{"compound": "MgCdAgInS4", "space_group": "Cm", "method": "r²SCAN", "modulus of rigidity (Hill average) [GPa]": 16.49, "E_VRH [GPa]": 45.13, "ΔE_mix vs. Cm Mg2AgInS4 and Cm Cd2AgInS4 [meV per atom]": -0.685, "Voigt-Reuss-Hill Poisson ratio ν_VRH": 0.368, "longitudinal acoustic velocity (polycrystalline average) [km/s]": 4.354, "polycrystalline transverse sound velocity [km/s]": 1.988}
{"compound": "O3SrTi", "space_group": "No. 160", "lab value": "O3SrTi (Pm-3m): Young's modulus = 285 GPa; O3SrTi (perovskite, Pm-3m): shear modulus = 117 GPa (isotropic aggregate value)", "method": "r²SCAN", "modulus of rigidity (Hill average) [GPa]": 75.37, "E_VRH [GPa]": 194.3, "second-order elastic constant C11 [GPa]": 309.8, "second-order elastic constant C12 [GPa]": 100.9, "second-order elastic constant C13 [GPa]": 70.45, "second-order elastic constant C33 [GPa]": 282.7}
{"compound": "AlCu4Zn4", "space_group": "No. 139", "method": "PET-MAD-S 1.6 (machine-learned potential)", "modulus of rigidity (Hill average) [GPa]": 40.34, "E_VRH [GPa]": 108.1, "second-order elastic constant C11 [GPa]": 202.7, "second-order elastic constant C12 [GPa]": 44.02, "second-order elastic constant C13 [GPa]": 95.30, "second-order elastic constant C33 [GPa]": 141.8}
{"compound": "AlNaPo2", "space_group": "No. 140", "method": "PET-MAD-S 1.6+D3(BJ) (machine-learned potential)", "modulus of rigidity (Hill average) [GPa]": 11.04, "E_VRH [GPa]": 28.74, "second-order elastic constant C11 [GPa]": 29.46, "second-order elastic constant C12 [GPa]": 24.41, "second-order elastic constant C13 [GPa]": 11.09, "second-order elastic constant C33 [GPa]": 69.72}
{"compound": "As4BeMgPbSn", "space_group": "No. 82", "method": "PET-MAD-S 1.6 (machine-learned potential)", "modulus of rigidity (Hill average) [GPa]": 28.16, "E_VRH [GPa]": 72.13, "second-order elastic constant C11 [GPa]": 77.39, "second-order elastic constant C12 [GPa]": 42.46, "second-order elastic constant C13 [GPa]": 42.68, "second-order elastic constant C33 [GPa]": 83.18}
{"compound": "Al2Co3Cu", "space_group": "No. 123", "method": "PET-OMat-S (machine-learned potential)", "modulus of rigidity (Hill average) [GPa]": 93.08, "E_VRH [GPa]": 236.5, "second-order elastic constant C11 [GPa]": 236.8, "second-order elastic constant C12 [GPa]": 141.4, "second-order elastic constant C13 [GPa]": 135.2, "second-order elastic constant C33 [GPa]": 249.5}
{"compound": "ZnCd3Hg6S4Te6", "space_group": "Pm", "method": "Stillinger-Weber (force field)", "modulus of rigidity (Hill average) [GPa]": 19.18, "E_VRH [GPa]": 50.99, "maximum phonon frequency at Γ (simulation cell) [cm-1]": 399.3, "ΔE_mix vs. R3m Cd2Hg3S2Te3 and R3m Zn2Hg3S2Te3 [meV per atom]": -6.578, "Voigt-Reuss-Hill Poisson ratio ν_VRH": 0.329, "longitudinal acoustic velocity (polycrystalline average) [km/s]": 3.266}
{"compound": "Al2Se5", "space_group": "No. 9", "method": "PET-MAD-S 1.6+D3(BJ) (machine-learned potential)", "modulus of rigidity (Hill average) [GPa]": 13.25, "E_VRH [GPa]": 32.89, "maximum phonon frequency at Γ (simulation cell) [cm-1]": 461.3, "Voigt-Reuss-Hill Poisson ratio ν_VRH": 0.241}
{"compound": "Ge3SiSn2", "space_group": "No. 119", "method": "PET-OMat-S (machine-learned potential)", "modulus of rigidity (Hill average) [GPa]": 33.54, "E_VRH [GPa]": 82.52, "second-order elastic constant C11 [GPa]": 100.8, "second-order elastic constant C12 [GPa]": 18.63, "second-order elastic constant C13 [GPa]": 34.69, "second-order elastic constant C33 [GPa]": 80.95}
{"compound": "YVO4", "space_group": "I41/amd", "lab value": "Young's modulus = 133 GPa, C11 = 244.5 GPa (zircon, 300 K, ultrasonic), C12 = 48.9 GPa, C13 = 81.2 GPa, C33 = 313.7 GPa (zircon, 300 K, ultrasonic)", "method": "r²SCAN", "modulus of rigidity (Hill average) [GPa]": 53.34, "E_VRH [GPa]": 142.1, "second-order elastic constant C11 [GPa]": 254.7, "second-order elastic constant C12 [GPa]": 50.66, "second-order elastic constant C13 [GPa]": 88.79, "second-order elastic constant C33 [GPa]": 318.9}
{"compound": "Ba2O3Sr2", "space_group": "No. 35", "method": "MACE-MPA-0 (machine-learned potential)", "modulus of rigidity (Hill average) [GPa]": 10.91, "E_VRH [GPa]": 28.68, "maximum phonon frequency at Γ (simulation cell) [cm-1]": 333.8, "ΔE_mix vs. P-43m Ba4O3 and P-43m Sr4O3 [meV per atom]": 2.570, "Voigt-Reuss-Hill Poisson ratio ν_VRH": 0.314, "longitudinal acoustic velocity (polycrystalline average) [km/s]": 3.207}
{"compound": "AsBi5Po6Se3", "space_group": "No. 8", "method": "PET-MAD-S 1.6+D3(BJ) (machine-learned potential)", "modulus of rigidity (Hill average) [GPa]": 16.24, "E_VRH [GPa]": 41.47, "maximum phonon frequency at Γ (simulation cell) [cm-1]": 152.0, "ΔE_mix vs. R-3m Po2As2Se and R-3m Po2Bi2Se [meV per atom]": 3.949, "Voigt-Reuss-Hill Poisson ratio ν_VRH": 0.277}
{"compound": "Fe5Ni2PdPt2", "space_group": "No. 47", "method": "EAM (force field)", "modulus of rigidity (Hill average) [GPa]": 47.65, "E_VRH [GPa]": 130.4, "Voigt-Reuss-Hill Poisson ratio ν_VRH": 0.368, "longitudinal acoustic velocity (polycrystalline average) [km/s]": 4.341, "polycrystalline transverse sound velocity [km/s]": 1.983, "θ_D from elastic constants [K]": 288.7}
{"compound": "Al3Hf3IrSi2", "space_group": "No. 189", "method": "PET-OMat-S (machine-learned potential)", "modulus of rigidity (Hill average) [GPa]": 66.50, "E_VRH [GPa]": 172.8, "second-order elastic constant C11 [GPa]": 207.1, "second-order elastic constant C12 [GPa]": 107.0, "second-order elastic constant C13 [GPa]": 106.6, "second-order elastic constant C33 [GPa]": 236.3}
{"compound": "Ru3Co2Ni", "space_group": "P3m1", "method": "MACE-MPA-0 (machine-learned potential)", "modulus of rigidity (Hill average) [GPa]": 122.3, "E_VRH [GPa]": 312.8, "second-order elastic constant C11 [GPa]": 441.8, "second-order elastic constant C12 [GPa]": 165.7, "second-order elastic constant C13 [GPa]": 123.9, "second-order elastic constant C33 [GPa]": 409.8}
{"compound": "AgBeNaSe4Sn", "space_group": "No. 82", "method": "GGA-PBEsol", "modulus of rigidity (Hill average) [GPa]": 13.79, "E_VRH [GPa]": 37.66, "maximum phonon frequency at Γ (simulation cell) [cm-1]": 507.9, "ΔE_mix vs. I-42m BeAg2SnSe4 and I-42m BeNa2SnSe4 [meV per atom]": 3.211, "Voigt-Reuss-Hill Poisson ratio ν_VRH": 0.365}
{"compound": "CaLa2N4Th", "space_group": "No. 139", "method": "GGA-PBEsol", "modulus of rigidity (Hill average) [GPa]": 64.45, "E_VRH [GPa]": 166.5, "second-order elastic constant C11 [GPa]": 221.2, "second-order elastic constant C12 [GPa]": 109.0, "second-order elastic constant C13 [GPa]": 90.77, "second-order elastic constant C33 [GPa]": 184.7}
{"compound": "Cl6KLiPd", "space_group": "No. 149", "method": "PET-OMat-S (machine-learned potential)", "modulus of rigidity (Hill average) [GPa]": 6.61, "E_VRH [GPa]": 17.16, "second-order elastic constant C11 [GPa]": 26.85, "second-order elastic constant C12 [GPa]": 10.42, "second-order elastic constant C13 [GPa]": 8.84, "second-order elastic constant C33 [GPa]": 19.51}
{"compound": "BiGaHf2Pt2", "space_group": "No. 122", "method": "PET-MAD-S 1.6 (machine-learned potential)", "modulus of rigidity (Hill average) [GPa]": 51.87, "E_VRH [GPa]": 137.6, "second-order elastic constant C11 [GPa]": 189.4, "second-order elastic constant C12 [GPa]": 101.7, "second-order elastic constant C13 [GPa]": 102.3, "second-order elastic constant C33 [GPa]": 200.1}
{"compound": "AlAsIn4P4", "space_group": "No. 119", "method": "PET-OMat-S (machine-learned potential)", "modulus of rigidity (Hill average) [GPa]": 32.90, "E_VRH [GPa]": 83.54, "second-order elastic constant C11 [GPa]": 111.5, "second-order elastic constant C12 [GPa]": 24.48, "second-order elastic constant C13 [GPa]": 45.90, "second-order elastic constant C33 [GPa]": 88.31}
{"compound": "BaO2Tl2", "space_group": "No. 166", "method": "r²SCAN+D3(BJ)", "modulus of rigidity (Hill average) [GPa]": 14.84, "E_VRH [GPa]": 39.24, "second-order elastic constant C11 [GPa]": 68.09, "second-order elastic constant C12 [GPa]": 43.12, "second-order elastic constant C13 [GPa]": 22.99, "second-order elastic constant C33 [GPa]": 39.97}
{"compound": "As2Ba4NPZn2", "space_group": "No. 6", "method": "PET-OMAD-S (machine-learned potential)", "modulus of rigidity (Hill average) [GPa]": 16.41, "E_VRH [GPa]": 42.73, "maximum phonon frequency at Γ (simulation cell) [cm-1]": 536.1, "ΔE_mix vs. P21/m Ba2ZnNAs and P21/m Ba2ZnPAs [meV per atom]": 15.18, "Voigt-Reuss-Hill Poisson ratio ν_VRH": 0.302, "longitudinal acoustic velocity (polycrystalline average) [km/s]": 3.339}
{"compound": "Ag2GeIn2O6", "space_group": "No. 12", "method": "MACE-MPA-0 (machine-learned potential)", "modulus of rigidity (Hill average) [GPa]": 28.83, "E_VRH [GPa]": 77.41, "Voigt-Reuss-Hill Poisson ratio ν_VRH": 0.342, "longitudinal acoustic velocity (polycrystalline average) [km/s]": 4.496, "polycrystalline transverse sound velocity [km/s]": 2.201, "θ_D from elastic constants [K]": 294.7}
{"compound": "Sn6SiO8", "space_group": "F-43m", "method": "GGA-PBEsol", "modulus of rigidity (Hill average) [GPa]": 21.28, "E_VRH [GPa]": 54.69, "second-order elastic constant C11 [GPa]": 61.46, "second-order elastic constant C12 [GPa]": 32.80}
{"compound": "CoFe2Pt3", "space_group": "No. 65", "method": "SevenNet-0 (machine-learned potential)", "modulus of rigidity (Hill average) [GPa]": 68.68, "E_VRH [GPa]": 187.3, "Voigt-Reuss-Hill Poisson ratio ν_VRH": 0.364, "longitudinal acoustic velocity (polycrystalline average) [km/s]": 4.538, "polycrystalline transverse sound velocity [km/s]": 2.100, "θ_D from elastic constants [K]": 296.3}
{"compound": "Zn2OSe", "space_group": "I-42d", "method": "SevenNet-l3i5 (machine-learned potential)", "modulus of rigidity (Hill average) [GPa]": 27.15, "E_VRH [GPa]": 73.61, "second-order elastic constant C11 [GPa]": 105.0, "second-order elastic constant C12 [GPa]": 72.13, "second-order elastic constant C13 [GPa]": 76.51, "second-order elastic constant C33 [GPa]": 105.7}
{"compound": "Ba3SrO4", "space_group": "Cmmm", "method": "MACE-MPA-0 (machine-learned potential)", "modulus of rigidity (Hill average) [GPa]": 38.47, "E_VRH [GPa]": 97.05, "Voigt-Reuss-Hill Poisson ratio ν_VRH": 0.261, "longitudinal acoustic velocity (polycrystalline average) [km/s]": 4.598, "polycrystalline transverse sound velocity [km/s]": 2.613, "θ_D from elastic constants [K]": 314.7}
{"compound": "AgGa2AsSe2", "space_group": "I-4m2", "method": "GGA-PBEsol", "modulus of rigidity (Hill average) [GPa]": 23.80, "E_VRH [GPa]": 63.34, "second-order elastic constant C11 [GPa]": 101.0, "second-order elastic constant C12 [GPa]": 30.99, "second-order elastic constant C13 [GPa]": 51.56, "second-order elastic constant C33 [GPa]": 91.20}
{"compound": "Al3Co2", "space_group": "No. 139", "method": "PET-OMat-S (machine-learned potential)", "modulus of rigidity (Hill average) [GPa]": 67.77, "E_VRH [GPa]": 175.8, "second-order elastic constant C11 [GPa]": 187.3, "second-order elastic constant C12 [GPa]": 148.5, "second-order elastic constant C13 [GPa]": 110.4, "second-order elastic constant C33 [GPa]": 191.3}
{"compound": "CoNi4Rh4", "space_group": "No. 139", "method": "PET-OMat-S (machine-learned potential)", "modulus of rigidity (Hill average) [GPa]": 100.7, "E_VRH [GPa]": 257.9, "second-order elastic constant C11 [GPa]": 371.1, "second-order elastic constant C12 [GPa]": 71.52, "second-order elastic constant C13 [GPa]": 148.2, "second-order elastic constant C33 [GPa]": 291.1}
{"compound": "Zr2NbAu", "space_group": "P4/mmm", "method": "MACE-MPA-0 (machine-learned potential)", "modulus of rigidity (Hill average) [GPa]": 34.25, "E_VRH [GPa]": 93.29, "second-order elastic constant C11 [GPa]": 168.6, "second-order elastic constant C12 [GPa]": 114.5, "second-order elastic constant C13 [GPa]": 84.63, "second-order elastic constant C33 [GPa]": 131.4}
{"compound": "AgAu8Pd2", "space_group": "No. 12", "method": "EAM (force field)", "modulus of rigidity (Hill average) [GPa]": 32.82, "E_VRH [GPa]": 92.36, "Voigt-Reuss-Hill Poisson ratio ν_VRH": 0.407, "longitudinal acoustic velocity (polycrystalline average) [km/s]": 3.473, "polycrystalline transverse sound velocity [km/s]": 1.376, "θ_D from elastic constants [K]": 182.3}